PW91 predicts that InAlN2 (I-42d) (remark: doubtful: it includes the strain energy of another functional's geometry) has a formation enthalpy of -0.67 eV/atom. rev-vdW-DF2 predicts that hexagonal InGaSSe (P63mc, hexagonal) has a formation enthalpy of -0.57 eV/atom. PET-MAD-S 1.6 (machine-learned potential) predicts that orthorhombic strontium monosilicide (Cmcm, orthorhombic) has a formation enthalpy of -0.56 eV/atom. In experiments on it, the formation enthalpy is -103.4 kJ/mol (powder, 298 K, Knudsen effusion mass spectrometry and weight loss). SevenNet-l3i5 (machine-learned potential) predicts that rhombohedral LaLuAl2O6 (R3, rhombohedral) has a formation enthalpy of -3.30 eV/atom.